Computed values

At the DFT-PBEsol level, the (100) MgAgCu₂ surface (#139) (5.8 Å thin film) shows an electronic DOS in a window of about ±0.2 eV centered on the Fermi energy of 0.354 states/eV per atom.
According to DFT (LDA), a P_As (q = 0) center (site 2 of 3) in In₆N₂PAs₃ (#1) (24-atom host supercell, chemical potentials taken from the elemental phases) (remark: doubtful: it includes the strain energy of another functional's geometry) has a defect formation energy of 0.02 eV.
At the TM level, the (11-20) In₂Al₂BAs₅ surface (#160) (4.0 Å thin film) (remark: doubtful: it includes the strain energy of another functional's geometry) shows an E_surf of 0.43 J/m2.
According to DFT (LDA), Mo₂RhNi (#47) has an electronic DOS in a window of about ±0.2 eV centered on the Fermi energy of 0.797 states/eV per atom and a mean Fermi speed of 3.519 10⁵ m/s.
According to DFT-PBEsol, a (100) thin film of CaIr₂GaSi (slab thickness of about 8 Å, indexed in the ordered cell, Ca atoms nearest the surface replaced with La) has an average nearest-neighbor distance of 2.515 Å, a geometric thickness (center to center of the outermost atoms) of 6.403 Å and a d_NN between a substituted site and the rest of the film of 3.034 Å.
According to WC, the (110) Mg₃PtAu₂ surface (#123) (9.0 Å thin film) has a work function Φ of 3.84 eV.
At the DFT-HSE06 level, silver indium selenide (AgInSe₂) (#33) shows a computed bandgap energy of 1.07 eV. Experimentally, AgInSe2 (I-42d) has a band gap of 1.24 eV (single crystal, 80 K, optical absorption edge).
According to DFT-HSE06, the (100) surface of Al2PAs (Pca21) (10.2 Å film) has an E_surf of 0.66 J/m2.
At the SG4 level, a V_Sn (q = 0) center (site 1 of 2) in AgSn₂Sb₃ (#9) (36-atom supercell) (remark: doubtful: a label or description may not fit the structure that was computed) shows an electronic DOS in a window of about ±0.4 eV centered on the Fermi energy of 0.251 states/eV per atom.
According to DFT (LDA), the (110) BaMg₃ surface (#225) (16.5 Å thin film) (remark: doubtful: it includes the strain energy of another functional's geometry) has an E_surf of 0.63 J/m2.
At the DFT-HSE06 level, the (100) Ag₂Al surface (#129) (7.1 Å thin film) shows a computed bandgap energy of 0.00 eV.
According to DFT-PBEsol, a Fe_Co center (next to 9 Co and 3 Cu) in Co₃Ni₃Cu (#160) (16.7% Fe doping) has an electronic DOS in a window of about ±0.4 eV centered on the Fermi energy of 1.149 states/eV per atom, a spin polarization near the Fermi level of -53.65 %, a net spin magnetization integrated over the cell of 13.75 Bohr magnetons and a largest atomic spin magnetic moment of 2.053 Bohr magnetons.
According to DD-r2SCANH, RhTe₆Br₃ (#167) has a computed widest gap in the density of states around E_F of 1.780 eV and a computed energy gap between occupied and unoccupied states of 1.780 eV.
At the MS0 level, the (001) YIr₄Ga₆ surface (#121) (4.6 Å thin film) shows a work function Φ of 4.79 eV.
According to r2SCAN+rVV10, Mn substituting for Cr in Nb6MoCr (I4/mmm) (1 in 4) has an electronic DOS in a window of about ±0.4 eV centered on the Fermi energy of 1.048 states/eV per atom.
At the HSEsol level, the (001) Ta₄Mo surface (#139) (8.2 Å thin film) (remark: doubtful: it includes the strain energy of another functional's geometry) shows an E_surf of 3.19 J/m2.